With r2SCAN, we obtain for triclinic W12Al7AuO48 (space group P1) a cell volume per atom of 15.4 Å3/atom. With optB86b-vdW, we obtain for tetragonal GaClF2 (space group P4/ncc) a cell volume per atom of 17.6 Å3/atom. Calculations on cubic NiFeMnSi (space group F-43m) with r2SCAN yield a cell volume per atom of 11.2 Å3/atom. With r2SCAN, we obtain for tetragonal Ta2Hf2Ba2RbCsO12 (space group P-4m2) a cell volume per atom of 14.1 Å3/atom. Calculations on hexagonal BiPtLi (space group P6_3/mmc) with r2SCAN+rVV10 yield a cell volume per atom of 19.2 Å3/atom. With LDA, we obtain for SnWO4 (space group Pnna) a cell volume per atom of 13.1 Å3/atom. Experiment gives it a volume of 13.65 Å³/atom (diffraction). Calculations on triclinic Au7CoAs16 (space group P1) with r2SCAN yield a cell volume per atom of 21.9 Å3/atom. With r2SCAN, we obtain for hexagonal Al3Zr2Si (space group P6_3/mmc) a cell volume per atom of 16.9 Å3/atom. With PBEsol, we obtain for orthorhombic Ni3Zr4Ge (space group Pmm2) a cell volume per atom of 16.8 Å3/atom. With r2SCAN, we obtain for orthorhombic InHg5Sr2 (space group Pmmn) a cell volume per atom of 27.5 Å3/atom. Calculations on tetragonal Cu2SO4 (space group I4_1/amd) with r2SCAN+U+rVV10 yield a cell volume per atom of 10.3 Å3/atom. Calculations on monoclinic WMnCa2O6 (space group P2_1/c) with r2SCAN+U yield a cell volume per atom of 12.0 Å3/atom. Calculations on triclinic Ti7C6 (space group P-1) with r2SCAN yield a cell volume per atom of 11.0 Å3/atom. With r2SCAN+rVV10, we obtain for SnSb6 (space group R-3m) a cell volume per atom of 28.8 Å3/atom. Calculations on orthorhombic GaBr (space group Cmcm) with r2SCAN+rVV10 yield a cell volume per atom of 26.4 Å3/atom. Calculations on triclinic V2Ba2O7 (space group P-1) with HSE06 yield a cell volume per atom of 16.7 Å3/atom.